{"compound": "BaBAsO5", "space_group": "P3121, no. 152", "method": "r2SCAN", "volume per atom [Å3/atom]": 14, "experiment": "BaBAsO5 (P31): volume = 13.54 Å³/atom (diffraction)"}
{"compound": "CuCd2GaTe4", "space_group": "I-42m, no. 121", "method": "HSE06", "computed smallest valence-to-conduction band separation at the same k-point [eV]": 1.29}
{"compound": "Ti4O5", "space_group": "I4/m, no. 87", "method": "r2SCAN", "volume per atom [Å3/atom]": 10}
{"compound": "TlMn2Cl6", "space_group": "P-31m, no. 162", "method": "r2SCAN+U+rVV10", "shear modulus [GPa]": 13, "Young's modulus [GPa]": 35}
{"compound": "Mg3Ni2Ga", "space_group": "Fd-3m, no. 227", "system": "double counting: fixed, bands: pbesol, kelvin: 600", "method": "PBEsol+DMFT at 600 K with a fixed double counting", "relative resistivity variation (assumed scattering rate 1/τ → 0.1/τ) [%]": 87}
{"compound": "Hf3ZrO8", "space_group": "I-42m", "method": "Boltzmann equation in r2SCAN", "coherence fraction κ_C/(κ_P + κ_C) at 300 K from r2SCAN BTE calculations [%]": 25.87, "max/min LTC anisotropy at 300 K (DFT-r2SCAN + BTE)": 1.14, "lattice thermal conductivity along the least conductive direction at 300 K (BTE, r2SCAN) [W m⁻¹ K⁻¹]": 2.89, "mean relative phonon linewidth at 300 K (BTE, r2SCAN) [%]": 7.54, "average lattice thermal conductivity at 300 K from the Boltzmann transport equation with r2SCAN [W m⁻¹ K⁻¹]": 3.15, "average lattice thermal conductivity at 300 K for a grain size of 20 nm (r2SCAN) [W m⁻¹ K⁻¹]": 2.83}
{"compound": "LaIn4", "space_group": "Cmmm, no. 65", "method": "r2SCAN", "heat of formation [eV/atom]": -0.5}
{"compound": "HgBiP", "space_group": "P3m1", "method": "optB86b-vdW", "volumetric mass density [g/cm^3]": 9.26, "decomposition energy (negative if stable) [meV per atom]": 125, "electronic density of states at the Fermi level N(E_F) [per eV per atom]": 0.28}
{"compound": "AgBTe2", "space_group": "I-42d, no. 122", "system": "(103) facet", "method": "r2SCAN", "surface energy [J/m^2]": 0.3}
{"compound": "AuS", "space_group": "C2/m, no. 12", "method": "optB86b-vdW", "magnetic moment per atom [Bohr magnetons per atom]": 0.0}
{"compound": "InAs2Se6", "space_group": "C2/c, no. 15", "system": "(10-1) facet", "method": "r2SCAN+rVV10", "WF [eV]": 5.8}
{"compound": "MnNiSn", "space_group": "F-43m, no. 216", "system": "(311) facet", "method": "r2SCAN", "surface energy [J/m^2]": 1.4}
{"compound": "YSb3Te6", "space_group": "P21/m", "method": "HSE06", "computed smallest valence-to-conduction band separation at the same k-point [eV]": 0.79, "computed E_g^SOC [eV]": 0.52}
{"compound": "AgCoF6", "space_group": "P-1", "method": "B3LYP", "volume per atom [Å3/atom]": 15}
{"compound": "Co24Pt5", "space_group": "I-43m, no. 217", "method": "r2SCAN", "bulk modulus [GPa]": 223}
{"compound": "Ag2ZnBr2Cl2", "space_group": "C2, no. 5", "method": "r2SCAN+rVV10", "ω_max(Γ) without LO-TO splitting [cm⁻¹]": 278, "wavenumber of the most intense Raman band in the 120–400 cm⁻¹ region [cm⁻¹]": 170, "dS/dΩ of the strongest Raman line within 120–400 cm⁻¹ [10⁻⁹ per cm and steradian]": 99.5, "integrated intensity of the strongest Raman peak between 120 and 400 cm⁻¹ relative to the whole spectrum [%]": 21, "combined scattering efficiency of all Raman peaks from 120 to 400 cm⁻¹ (longitudinal optical phonons omitted) [10⁻⁹ per cm and steradian]": 281.5}
{"compound": "ZrPd2", "space_group": "I4/mmm, no. 139", "method": "r2SCAN", "phonon-limited resistivity at 300 K along the most conductive direction (r2SCAN) [μΩ cm]": 13.39}
{"compound": "NiBSe3", "space_group": "C2/m, no. 12", "method": "r2SCAN+rVV10", "bulk modulus [GPa]": 49}
{"compound": "TlFe2Se2", "space_group": "Cmcm, no. 63", "method": "r2SCAN", "volumetric mass density [g/cm^3]": 7.22, "decomposition energy (negative if stable) [meV per atom]": 28, "cohesive energy [eV/atom]": 3.66}
{"compound": "Pd5InP", "space_group": "P4/mmm", "method": "linear response in r2SCAN", "r2SCAN electron-phonon coupling strength": 0.13}
{"compound": "YPdAg2", "space_group": "I4/mmm", "method": "Meep, on r2SCAN", "extinction ratio of the wire-grid polarizer at 365 nm [dB]": 28.1, "wire grid polariser transmission at 365 nm [%]": 66}
{"compound": "CdGa4As4S", "space_group": "Cm, no. 8", "method": "r2SCAN", "volumetric mass density [g/cm^3]": 5.16, "decomposition energy (negative if stable) [meV per atom]": 23, "cohesive energy [eV/atom]": 3.18}
{"compound": "cubic BaSnO3", "space_group": "Pm-3m, no. 221", "method": "r2SCAN's bands fitted to HSE06's (with spin-orbit coupling)", "bandgap of the input band structure (HSE06 with SOC) [eV]": 2.64}
{"compound": "LiY4Ni3", "space_group": "I4/mmm", "method": "G₀W₀@r2SCAN", "inelastic lifetime τ of 2 eV electrons in the G0W0 approximation [fs]": 5.1, "λ_IMFP of electrons at an energy of 2 eV (G0W0) [nm]": 1.5, "λ_IMFP of electrons at an energy of 5 eV (G0W0) [nm]": 0.6, "G0W0 quasiparticle lifetime of holes 2 eV below the Fermi level [fs]": 4.7, "G0W0 hole inelastic mean free path at 2 eV [nm]": 0.4}
{"compound": "Mo3MnB4", "space_group": "Pm", "method": "r2SCAN", "volume per atom [Å3/atom]": 10}
{"compound": "Hf3Si2", "space_group": "P4/mbm, no. 127", "system": "(211) facet", "method": "r2SCAN", "WF [eV]": 3.9}
{"compound": "ScFe4Ga4Al4", "space_group": "I4/mmm", "method": "phonons alone in PBEsol, with the spins held in order, at 300 K", "phonon-limited electron mean free path at 300 K [nm]": 9.3, "electron-phonon resistivity ρ_e-ph at T = 300 K [μΩ cm]": 22.84}
{"compound": "zincblende CdTe", "space_group": "F-43m, no. 216", "method": "r2SCAN+rVV10", "bulk modulus [GPa]": 42, "experiment": "bulk modulus = 42 GPa (cubic ZnS type, mean cation polyhedral modulus, equals crystal's by symmetry)"}
{"compound": "Hf2TiO6", "space_group": "Pbcn, no. 60", "method": "DD-r2SCANH with spin-orbit coupling", "computed E_g [eV]": 5.7}
{"compound": "CdGeP2 chalcopyrite", "method": "HSE06", "computed smallest valence-to-conduction band separation at the same k-point [eV]": 1.67, "experiment": "band gap = 1.8 eV (chalcopyrite, 298 K)"}
{"compound": "Sr2PdO3", "space_group": "Immm, no. 71", "method": "r2SCAN+rVV10", "volume per atom [Å3/atom]": 15, "experiment": "volume = 15.05 Å³/atom (diffraction)"}
{"compound": "ordered CuBTe0.5S1.5", "space_group": "C2, no. 5", "system": "(11-1) facet", "method": "r2SCAN", "surface energy [J/m^2]": 0.2}